{"formula": "KAg2F7", "sg": "C2/c, no. 15", "xc": "r²SCAN", "cell volume per atom [Å3/atom]": 14.9}
{"formula": "NaLiGeF6", "sg": "P312", "xc": "r2SCANh", "formation enthalpy [eV/atom]": -2.98}
{"formula": "MgPt3", "sg": "Pm-3m, no. 221", "xc": "r²SCAN", "cell volume per atom [Å3/atom]": 15.2, "measured": "MgPt3 (P4/mmm): volume 14.00 Å³/atom (diffraction)"}
{"formula": "UNpF9", "sg": "P422, no. 89", "xc": "r²SCAN", "total magnetic moment per atom [μB/atom]": 0.36}
{"formula": "Zn7(ClO4)(NO3)13", "sg": "P3, no. 143", "xc": "r2SCAN+rVV10", "total magnetic moment per atom [μB/atom]": 0.00}
{"formula": "Rh3Sn", "sg": "P4/mmm, no. 123", "xc": "PBE", "cell volume per atom [Å3/atom]": 15.5}
{"formula": "W2CoNiSi2", "sg": "P2_1/m, no. 11", "xc": "r²SCAN", "formation enthalpy [eV/atom]": -0.39}
{"formula": "CoMoF6", "sg": "R-3", "xc": "r2SCAN+U", "maximum local magnetic moment [μB]": 2.65, "magnetization [T]": 0.11, "min(E_non-FM) − EFM [meV per magnetic atom]": -21.7}